Simulation summary

## GdScWO6 [P321]
BEEF-vdW results
atomic volume: 13.2 Å³ per atom

## Zr3Ge5 [Cmcm]
r2SCAN meta-GGA results
atomic volume: 18.4 Å³ per atom

## BiTi6S13Cl [R3]
optB88-vdW results
atomic volume: 22.6 Å³ per atom

## K15N16O16ClF32 [P1]
r2SCANh results
atomic volume: 15.9 Å³ per atom

## Bi3Se3S [P21/m]
r2SCAN+rVV10 results
atomic volume: 28.4 Å³ per atom

## In2GaAlN4 [I-4]
r2SCAN meta-GGA results
atomic volume: 13.0 Å³ per atom

## nitrate of potash [R-3m]
r2SCAN+rVV10 results
atomic volume: 15.0 Å³ per atom
measured: KNO3 (R3m): volume = 15.92 Å³/atom (diffraction)

## Rh3Se8 [R-3]
r2SCAN meta-GGA results
atomic volume: 19.8 Å³ per atom
measured: volume = 19.54 Å³/atom (diffraction)